chalcopyrite ZnSiP2 (I-42d): calculated and measured properties

### Pressure slope of the gap
| source | value | notes |
|---|---|---|
| experiment | -20.5 meV/GPa | chalcopyrite, single crystal, 300 K, pseudodirect, lowest gap, up to 56 kbar, optical absorption under pressure |
| r2SCAN meta-GGA | -23.2 meV/GPa | calculated |

### Hole mobility at 300 K
| source | value | notes |
|---|---|---|
| experiment | 25 cm²/(V s) | 295 K |
| PBEsol on HSE06 bands with spin–orbit coupling | 366.4 cm²/(V s) | calculated |

### Formation energy
| source | value | notes |
|---|---|---|
| experiment | -123.9 kJ/mol, or -0.321 eV/atom | formation enthalpy |
| r2SCAN meta-GGA | -0.403 eV/atom | calculated |
| PBE+D3 | -0.319 eV/atom | calculated |
| DFT (PBEsol) | -0.318 eV/atom | calculated |
| SevenNet-l3i5 (machine-learned potential) | -0.335 eV/atom | calculated |
| PET-OMat-S (machine-learned potential) | -0.331 eV/atom | calculated |
| HSE06 hybrid DFT | -0.391 eV/atom | calculated |
| MS2 | -0.32 eV/atom | calculated |
| PET-MAD-S 1.6+D3(BJ) (machine-learned potential) | -0.406 eV/atom | calculated |
| DFT (PBE) | -0.337 eV/atom | calculated |
| vdW-DF | -0.302 eV/atom | calculated |
| r2SCAN+D4 | -0.406 eV/atom | calculated |
| WC | -0.325 eV/atom | calculated |
| B3LYP | -0.414 eV/atom | calculated |
| DFT-LDA | -0.335 eV/atom | calculated |